First-principles data

At the DFT (r2SCAN) level, ordered In0.8Al0.2As (R3m) (applied [0001]–[1-100] shear of +4.5%) shows a computed direct band gap of 0.366 eV.
According to DFT (PBEsol), BaMnSb2 (I4/mmm) (at 3 GPa) has a volume per atom of 27.1 Å3/atom. In the lab, BaMnSb2 (I4/mmm) at ambient pressure shows a volume of 31.22 Å³/atom (diffraction).
At the DFT (PBEsol) level, Pb2GaNbO6 (P4/mmm) shows a volume per atom of 12.5 Å3/atom.
According to DFT (PBEsol), Rb2KInF6 (Fm-3m) (+3.6% biaxial strain parallel to (001), zero out-of-plane strain) has a computed direct band gap of 5.257 eV.